First-principles data

DFT (r2SCAN) predicts that PtS2 (platinum disulfide) (space group R-3m) (at a pressure of 2 GPa) has a computed minimum direct energy gap of 1.432 eV. hybrid DFT (HSE06) predicts that Zn3Mg3S2Se4 (space group P3m1) (at a pressure of 4 GPa) has a computed minimum direct energy gap of 3.114 eV and a direction-averaged hole mass mh (harmonic mean) of 0.464 m_0. B1WC gives Na3Rb2Br5 (space group C2/m) (+1% uniaxial deformation along [001]) a computed minimum direct energy gap of 5.119 eV. SCAN0 gives ScHgCsF6 (space group P312) (lattice parameters set to CsHgGaF6 values) a computed minimum direct energy gap of 6.527 eV. evGW@r²SCAN predicts that Ca3SiO (space group Imma) (+2% uniaxial deformation along [100]) has a computed minimum direct energy gap of 0.894 eV. Measurements on unstrained Ca3SiO (Imma) find a band gap of 0.87 eV (powder, diffuse reflectance). DFT (LDA) gives BeKP (space group P63/mmc) a computed minimum direct energy gap of 1.158 eV. DFT-PBEsol gives BiBa2SbO2Te3 (space group Cm) a computed minimum direct energy gap of 0.984 eV. LMBJ predicts that Cd2AuAg3O8 (space group P-1) has a computed minimum direct energy gap of 1.645 eV. hybrid DFT (HSE06) gives La3TiO4Cl5 (space group Pnma) (-2% biaxial strain in the (100) plane) a computed minimum direct energy gap of 5.184 eV, a direction-averaged hole mass mh (harmonic mean) of 0.895 m_0, a strain energy of 6.241 meV atom⁻¹ and an average in-plane stress (σxx + σyy)/2 (tensile > 0) of -2.616 GPa. r²SCAN0 predicts that C10H12N2 (space group Cc) has a computed minimum direct energy gap of 4.827 eV. RS-DDH gives ZrTiO4 (space group C2/m) (+3% uniaxial deformation along [001]) a computed minimum direct energy gap of 5.321 eV and a median energy of optical transitions of 9.054 eV. Experiment gives unstrained ZrTiO4 (alloy, Pbcn) a band gap of 3.65 eV (diffuse reflectance at room temperature). DFT (r2SCAN) predicts that MgCa3O12 (space group C2) has a computed minimum direct energy gap of 3.129 eV. B1WC predicts that PbAl2BaO6 (space group R-3) has a computed minimum direct energy gap of 4.490 eV. DFT (LDA) predicts that magnesium metasilicate post-perovskite has a computed minimum direct energy gap of 5.091 eV. In experiments on MgSiO3 (enstatite, Pbca), the band gap is 8.8 eV (300 K, normal-incidence specular reflectance). HSE06+D3(BJ) predicts that UN2O4Br4 (space group P-1) has a computed minimum direct energy gap of 2.469 eV. r²SCANh predicts that KNbO3 (potassium niobate) (space group P4mm) has a computed minimum direct energy gap of 3.741 eV.